When ilmenite-type TiCoO3 is calculated with PBE0, the a-axis length is 5.057 Å and the length of lattice vector c is 13.895 Å. Experimentally, it has a = 5.068, c = 13.922 Å (ilmenite). When intermetallic Pd2Ga in Pnma is calculated with GGA-PBE, the a-axis length is 5.581 Å, the lattice parameter b is 4.103 Å and the length of lattice vector c is 7.883 Å. Experiment gives it a = 5.493, b = 4.064, c = 7.814 Å (diffraction, on the paper's own axes). We ran B3LYP on Tl2BiP2S7 in C2/c (remark: it relaxed far from the starting structure) and found that its a-axis length is 24.211 Å, its lattice parameter b is 7.007 Å, its length of lattice vector c is 20.071 Å and its ∠(a, c) is 119.72 deg. When Pb3O4 in P42/mbc is calculated with revTPSS, the a-axis length is 8.898 Å and the length of lattice vector c is 6.696 Å. Experiment gives Pb3O4 (P42/mbc) a = 8.815, c = 6.565 Å (minium, 298 K, X-ray diffraction). When In2Na2GeS6 in Cc is calculated with SCAN, the a-axis length is 12.133 Å, the lattice parameter b is 7.866 Å, the length of lattice vector c is 12.367 Å and the ∠(a, c) is 108.86 deg. As measured, it has a = 12.165, b = 7.821, c = 12.236 Å (single crystal, 293 K, single-crystal X-ray diffraction, on the paper's own axes). When marokite (Mn2CaO4) is calculated with GGA-PBE, the a-axis length is 3.237 Å, the lattice parameter b is 10.041 Å and the length of lattice vector c is 9.701 Å. Measurements on it find a = 3.155, b = 9.988, c = 9.677 Å (293 K, diffraction, on the paper's own axes). When Sr2V3O18Se5 in Pnma is calculated with BLYP, the a-axis length is 17.651 Å, the lattice parameter b is 10.916 Å and the length of lattice vector c is 9.310 Å. When Sr2V3O18Se5 (Pnma) is measured, a = 16.921, b = 10.644, c = 9.059 Å (293 K, diffraction, on the paper's own axes). When KVO3 (potassium vanadium oxide) in Pbcm is calculated with GGA-PBE, the a-axis length is 5.355 Å, the lattice parameter b is 10.931 Å and the length of lattice vector c is 5.746 Å. Experimentally, it has a = 5.176, b = 10.794, c = 5.68 Å (diffraction, on the paper's own axes). We ran DFT-LDA on Li2MoO6Te in P2_1/c and found that its a-axis length is 5.262 Å, its lattice parameter b is 12.819 Å, its length of lattice vector c is 8.255 Å and its ∠(a, c) is 125.21 deg. When Tl2Hg3Te4 (thallium mercury telluride) in C2/c is calculated with revPBE (remark: it relaxed far from the starting structure), the a-axis length is 14.206 Å, the lattice parameter b is 7.373 Å, the length of lattice vector c is 19.604 Å and the ∠(a, c) is 113.25 deg. When clathrate-I Au3Ba4Ge20 is calculated with PBE+D3, the a-axis length is 10.830 Å. Experiment gives it a = 10.797 Å (clathrate type I, 298 K). When stannite-type SnZnCu2Se4 is calculated with PBE+D3, the a-axis length is 5.680 Å and the length of lattice vector c is 11.360 Å. As measured, it has a = 5.684, c = 11.353 Å (stannite, XRD). When ω-WB2 is calculated with SCAN, the a-axis length is 2.994 Å and the length of lattice vector c is 13.976 Å. Experiment gives it a = 2.985, c = 13.878 Å (W2B5 type, arc-melted, X-ray powder diffraction). We ran PBE+D3 on wurtzite-stannite CdCu2SiS4 and found that its a-axis length is 7.566 Å, its lattice parameter b is 6.398 Å and its length of lattice vector c is 6.218 Å. In experiments on it, a = 7.609, b = 6.481, c = 6.249 Å (single crystal, 296 K, single-crystal XRD, on the paper's own axes). When cubic SiP2O7 in Pa-3 is calculated with rVV10, the a-axis length is 7.713 Å. Experimentally, it has a = 7.46 Å (cubic high-temperature form, X-ray powder diffraction). When NaCrSi2O6 in C2/c is calculated with optB86b-vdW, the a-axis length is 9.629 Å, the lattice parameter b is 8.711 Å, the length of lattice vector c is 5.280 Å and the ∠(a, c) is 107.23 deg. As measured, it has a = 9.579, b = 8.722, c = 5.267 Å (single crystal, 297 K, single-crystal X-ray diffraction, on the paper's own axes). When IrGe (iridium germanide) in Pnma is calculated with r2SCANh, the a-axis length is 5.567 Å, the lattice parameter b is 3.533 Å and the length of lattice vector c is 6.282 Å. As measured, IrGe (Pnma) has a = 5.6, b = 3.494, c = 6.287 Å (295 K, powder X-ray diffraction, on the paper's own axes). When B20 OsSi is calculated with BEEF-vdW, the a-axis length is 4.786 Å. In the lab, OsSi (P213) shows a = 4.729 Å. We ran BLYP on Rb2CuVS4 (rubidium copper vanadium sulfide) in Fddd and found that its a-axis length is 5.561 Å, its lattice parameter b is 14.064 Å and its length of lattice vector c is 24.676 Å. When it is measured, a = 5.448, b = 13.31, c = 23.431 Å (293 K, diffraction, on the paper's own axes). We ran r²SCAN on BaHgS2 in Pmc21 and found that its a-axis length is 4.265 Å, its lattice parameter b is 14.508 Å and its length of lattice vector c is 7.418 Å. Experiment gives it a = 4.217, b = 14.409, c = 7.335 Å (296 K, diffraction, on the paper's own axes). When tetragonal KN3 in I4/mcm is calculated with r2SCAN+D4, the a-axis length is 6.073 Å and the length of lattice vector c is 6.962 Å. In experiments on it, a = 6.119, c = 7.102 Å (tetragonal, single crystal, X-ray diffraction). When Cs2ZnGe3S8 in P21/c is calculated with GGA-PBEsol, the a-axis length is 7.229 Å, the lattice parameter b is 16.843 Å, the length of lattice vector c is 14.997 Å and the ∠(a, c) is 121.65 deg. We ran r2SCANh on BaSm2ZnO5 (barium samarium zinc oxide) in Pnma and found that its a-axis length is 12.537 Å, its lattice parameter b is 5.797 Å and its length of lattice vector c is 7.196 Å. In experiments on it, a = 7.204, b = 12.588, c = 5.812 Å (orthorhombic green phase (BaY2CuO5 type), (Pbnm setting, x-ray powder Rietveld refinement, on the paper's own axes). When CdCl2 (cadmium chloride) in R-3m is calculated with PBE+D3, the a-axis length is 3.856 Å and the length of lattice vector c is 17.578 Å. Measurements on it find a = 3.854 Å (CdCl2 type).